Simulation summary

| compound | space group | case | theory | result | lab value |
|---|---|---|---|---|---|
| Mn3Ni2 | P4/mmm | - | r2SCAN meta-GGA | unit cell dimension a 2.905 angstrom; lattice parameter c 15.32 angstrom; crystal density 7.250 g cm⁻³; average nearest-neighbour interatomic distance 2.543 angstrom; minimum distance between any two atoms 2.516 angstrom | - |
| MgTl2SnTe4 | I-42m | - | HSE06 hybrid DFT | unit cell dimension a 8.642 angstrom; lattice parameter c 7.210 angstrom | - |
| RbKPdBr4 | Pmmm | Cl-for-Br substitution, 1/16 substitution | HSE06 hybrid DFT | unit cell dimension a 4.479 angstrom; cell parameter along the b axis 7.478 angstrom; lattice parameter c 7.703 angstrom; mean shortest interatomic distance from the doping site 2.325 angstrom; lattice volume change on a per-atom basis -0.787 % | - |
| RbAuC2 | P4/mmm | - | HSE06 hybrid DFT | unit cell dimension a 4.558 angstrom; lattice parameter c 5.205 angstrom; crystal density 4.705 g cm⁻³; average nearest-neighbour interatomic distance 1.934 angstrom; minimum distance between any two atoms 1.235 angstrom | - |
| CaBe2N2 | I4/mcm | - | HSE06 hybrid DFT | unit cell dimension a 5.524 angstrom; lattice parameter c 6.856 angstrom; crystal density 2.734 g cm⁻³; average nearest-neighbour interatomic distance 1.813 angstrom; minimum distance between any two atoms 1.598 angstrom | a = 5.561, c = 6.88 Å (diffraction) |
| Ag4In | R-3m | - | r2SCAN meta-GGA | unit cell dimension a 3.014 angstrom; lattice parameter c 35.47 angstrom; crystal density 9.756 g cm⁻³; average nearest-neighbour interatomic distance 2.903 angstrom; minimum distance between any two atoms 2.876 angstrom | - |
| Co2Pd9Au | P4/mmm | - | DFT (PBEsol) | unit cell dimension a 3.840 angstrom; lattice parameter c 11.56 angstrom | - |
| BaUSi2O8 | Cmcm | - | DFT (PBEsol) | unit cell dimension a 5.656 angstrom; cell parameter along the b axis 16.44 angstrom; lattice parameter c 7.661 angstrom | - |